formula; space group; system; theory; result; expt.
ordered SrAuIn₀.₅Ga₂.₅; C2, no. 5; -; PBEsol; bulk modulus 67 GPa; -
InSeCl₇; P1, no. 1; -; r2SCAN0; calculated smallest direct gap 5.229 eV; -
RhIn₂; Fm3̄m, no. 225; -; r2SCAN; bulk modulus 107 GPa; -
Mn₃P; I4̄, no. 82; -1.6% uniaxial strain parallel to [001]; SevenNet-l3i5 (machine-learned potential); volume 10.9 Å³/atom; unstrained Mn3P (I-4): volume 12.13 Å³/atom (diffraction)
Tl₃SbF₆; R3, no. 146; -; RS-DDH; calculated band gap 5.28 eV; -
MnAgCuAl; F4̄3m, no. 216; under biaxial strain of +1% in the (001) plane; r2SCAN; "density of states within about 0.2 eV of the Fermi level 0.335 states/eV per atom; mean Fermi velocity 8.293 10⁵ m/s; spin polarisation near the Fermi level -21.47 %; largest spin moment on one atom 3.885 μB; energy relative to the unstrained cell 0.401 meV/atom; mean in-plane stress, positive in tension 0.390 GPa"; -
SbS₂; C2/m, no. 12; under biaxial strain of +3% in the (001) plane; GLLB-SC; hole mass (harmonic mean over directions) 0.446 m_e; -
Hf₄Ni₄TlInSb₂; I4̄, no. 82; -; PBEsol; hole mass (harmonic mean over directions) 0.551 m_e; -
YGaN₂; R3̄m, no. 166; -; SevenNet-0 (machine-learned potential); bulk modulus 172 GPa; -
rhombohedral chromium(III) selenide; -; under biaxial strain of -3% in the (0001) plane; HSE06; largest spin moment on one atom 3.235 μB; unstrained Cr2Se3 (R-3): ordered moment 2.6 μB (for Cr, 6.5 K, quoted from the magnetic structure study of Adachi et al.)
Heusler Ni₂CuSn; -; sheared by +4.5% between the [110] and [001] axes; PBEsol; "density of states within about 0.2 eV of the Fermi level 0.538 states/eV per atom; mean Fermi velocity 6.169 10⁵ m/s; energy relative to the unstrained cell 8.037 meV/atom; shear stress 4.495 GPa"; -
CoMn; P3m1; +1.2% biaxial strain in the (10-10) plane; PBEsol; "density of states within about 0.2 eV of the Fermi level 1.434 states/eV per atom; mean Fermi velocity 2.415 10⁵ m/s; spin polarisation near the Fermi level -2.44 %; largest spin moment on one atom 1.269 μB; energy relative to the unstrained cell 4.087 meV/atom; mean in-plane stress, positive in tension 5.214 GPa"; -